Simulation summary

Compound; Space group; Case; Theory; Remark; Result; experimental value
AlAgO2; P6_3/mmc, hexagonal; -1.2% equibiaxial strain in (11-20); DD-r2SCANH; -; calculated E_gap 3.38 eV; unstrained AlAgO2 (β, cristobalite type): band gap = 2.95 eV
AlAgSe2; P-4m2, tetragonal; -; DFT-r2SCAN; -; energy relative to the ordered I-42d structure 37.14 meV/atom; -
ZrMn6GaSi5; P-6m2; -; DFT-HSE06; -; "average DOS within approximately ±0.4 eV of the Fermi level 0.314 states/eV per atom; spin polarization around the Fermi energy -14.63 %; maximum local spin moment 3.834 μ_B"; -
InFeHf2; P4/mmm, tetragonal; -; DFT-PBEsol; without LO-TO splitting; highest-frequency Γ mode without LO–TO splitting 199 cm^-1; -
LiScPdNi; F-43m; on the lattice of MgScPdNi; DFT-PBEsol; -; net magnetic moment μ 0.00 Bohr magnetons per atom; -
In4AlSb3As2; R3m, rhombohedral; -; PET-OMat-S (machine-learned potential); -; formation enthalpy -0.16 eV per atom; -
C4H8N2O2Se; P-1, triclinic; -; HISS+SOC; -; calculated lowest direct bandgap 3.856 eV; -
SnRh6Hf; P4/mmm, tetragonal; -; DFT-PBEsol; -; average DOS within approximately ±0.2 eV of the Fermi level 0.903 states/eV per atom; -
PbS; I4/mmm, tetragonal; -; DFT (LDA); -; mean atomic volume 25.3 Å^3/atom; PbS (Fm-3m): volume = 25.98 Å³/atom (200 K, diffraction)
AlNi2Co; P4/mmm, tetragonal; at the lattice parameters of CoNi2Ga; PBEsol+SOC; -; "average DOS within approximately ±0.2 eV of the Fermi level 1.065 states/eV per atom; maximum local spin moment 1.135 μ_B; largest magnitude of the atomic orbital moment μL 0.085 μ_B"; -
Cr2Nb2TaN5; Imm2, orthorhombic; at 10 gigapascals; DFT-HSE06; -; "average DOS within approximately ±0.2 eV of the Fermi level 0.278 states/eV per atom; spin polarization around the Fermi energy -13.96 %; maximum local spin moment 2.497 μ_B"; -
Pd3V; P6_3/mmc, hexagonal; -; SevenNet-0 (machine-learned potential); -; lowest ω_opt(Γ) (< 0 if imaginary) 39.54 cm^-1; -
SnIn2STe2; P3m1, trigonal; -; PET-MAD-S 1.6 (machine-learned potential); -; mean atomic volume 28.6 Å^3/atom; -
CrN2; P6_3/mmc, hexagonal; -; DFT-r2SCAN; -; "Voigt–Reuss–Hill shear modulus 243.8 GPa; aggregate Young's modulus Y (VRH) 593.6 GPa; elastic stiffness constant C11 543.0 GPa; elastic stiffness constant C12 180.1 GPa; elastic stiffness constant C13 166.1 GPa"; -
delafossite AlCuO2; R-3m, rhombohedral; ε_[0001] = -1%, uniaxial; DFT-r2SCAN; -; "strain energy Es 1.931 meV/atom; stress along the uniaxial loading direction (positive for tension) -5.803 GPa"; -
Bi2PbO5; Cmc21; -; DFT (LDA); -; calculated E_gap 0.77 eV; -